First-principles data

## NbSi6Ta2 [No. 21]
DFT (r2SCAN) results
cell volume per atom: 14.5 Å^3/atom

## RuSn2 [I4/mcm], -0.8% biaxial strain in the (100) plane
DFT (r2SCAN) results
cell volume per atom: 19.4 Å^3/atom
measured: unstrained RuSn2 (I4/mcm): volume 19.37 Å³/atom (diffraction)

## ClF6K [No. 148], uniaxial [11-20] strain of +2.25%
DFT (LDA) results
cell volume per atom: 12.8 Å^3/atom

## CdPt3 [No. 65]
r2SCAN+SOC results
cell volume per atom: 16.0 Å^3/atom

## BiGa3InP3 [No. 160]
DFT (r2SCAN) results
cell volume per atom: 24.3 Å^3/atom

## MoNb2W [No. 225]
optB86b-vdW results
cell volume per atom: 16.6 Å^3/atom

## Fe3Si4 [No. 139]
PET-OMat-S (machine-learned potential) results
cell volume per atom: 11.1 Å^3/atom

## BiHf4Sb3Zn4 [No. 107]
DFT-PBEsol results
cell volume per atom: 20.8 Å^3/atom

## LiRbSe2Zn [No. 119]
mBEEF results
cell volume per atom: 25.0 Å^3/atom

## CdMg2Pd9 [No. 164]
HISS results
cell volume per atom: 15.6 Å^3/atom

## F6In2MgMn [No. 225]
DFT (r2SCAN) results
cell volume per atom: 14.3 Å^3/atom

## CdHg4SSeTe3 [Cm]
optPBE-vdW results
cell volume per atom: 33.7 Å^3/atom